DFT results

Crystal & Space group & System & experiment & Method & Remark & Result \\
\hline
Pt$_2$Cu$_3$Zn$_3$ & Pmmm & neutral vacancy on the copper sublattice (V$_{Cu}$) (next to 2 Cu, 4 Pt and 6 Zn), vs. pure elements, 32 atoms/cell & - & HSE06 & doubtful: it includes the strain energy of another functional's geometry & ΔE$_f$ 0.88 eV \\
MoO3 & P1 & - & MoO3 (orthorhombic alpha-MoO3, Pnma): band gap 3.2 eV & DD-r2SCANH & - & calculated width of the largest electronic gap close to E$_F$ 3.196 eV; calculated highest occupied to lowest unoccupied eigenvalue gap 3.196 eV \\
(001) Sn$_5$As$_4$P surface & I4/mmm & thickness t = 14.2 Å & - & PBEsol & - & γ$_{surf}$ 0.44 J/m² \\
Ba$_2$Ga$_3$Sn$_5$ & C222 & lead replacing tin (Pb$_{Sn}$) (site 1 of 4), sublattice concentration 1/15 & - & PBEsol & - & electronic DOS in a window of about ±0.4 eV centered on the Fermi energy 0.442 states/eV per atom \\
Y$_2$Cu$_7$Al & P$\bar{4}$m2 & neutral vacancy on the copper sublattice (V$_{Cu}$) (site 2 of 5), vs. pure elements, 40 atoms/cell & - & PBEsol & - & ΔE$_f$ 0.98 eV \\
(11$\bar{2}$0) BaGeAs surface & P$\bar{6}$m2 & thickness t = 13.7 Å & - & r2SCAN & - & γ$_{surf}$ 0.16 J/m² \\
MoIrCo$_3$Ni$_3$ & P$\bar{4}$m2 & neutral vacancy on the molybdenum sublattice (V$_{Mo}$), vs. pure elements, 32 atoms/cell & - & PBEsol & - & ΔE$_f$ 1.89 eV \\
Mg$_3$NiPd$_2$Ga$_3$ & P$\bar{6}$2m & - & - & r2SCAN & - & formation energy -0.50 eV per atom \\
InNH$_5$OF$_4$ & P$\bar{1}$ & - & - & PBEsol & - & calculated width of the largest electronic gap close to E$_F$ 4.933 eV; calculated highest occupied to lowest unoccupied eigenvalue gap 4.933 eV \\
TiRhAs & F$\bar{4}$3m & - & - & r2SCAN & - & formation energy -1.02 eV per atom \\
W$_3$RhB$_3$ & Cmcm & - & - & HISS & - & electronic DOS in a window of about ±0.4 eV centered on the Fermi energy 0.301 states/eV per atom \\
chalcopyrite copper aluminum ditelluride & - & beryllium replacing aluminum (Be$_{Al}$), sublattice concentration 1/8 & undoped CuAlTe2 (I-42d): band gap 2.06 eV & HSE06 & - & calculated width of the largest electronic gap close to E$_F$ 2.202 eV; calculated highest occupied to lowest unoccupied eigenvalue gap 0.000 eV \\
Ag$_2$In$_2$Te$_3$Se & Pc & - & - & HSE06 & - & calculated E$_g$ 1.12 eV \\
Hf2SnS4Se2 & Cm & sheet, 2 layers & - & HSE06+D3 & - & cleavage energy 0.23 J/m² \\
Cd3Hg2S5 & Imm2 & - & - & Stillinger-Weber (force field) & - & shear modulus (VRH average) 33.81 GPa; isotropic Young's modulus in the Voigt–Reuss–Hill (VRH) scheme 86.23 GPa; highest zone-center phonon frequency of the computed cell 374.9 1/cm; VRH Poisson's ratio 0.275; longitudinal wave velocity of the polycrystalline aggregate 4.269 km s⁻¹; polycrystalline transverse sound velocity 2.378 km s⁻¹ \\
GaAl$_5$As$_4$Sb$_2$ & P2 & - & - & TASK & - & calculated width of the largest electronic gap close to E$_F$ 1.734 eV; calculated highest occupied to lowest unoccupied eigenvalue gap 1.734 eV \\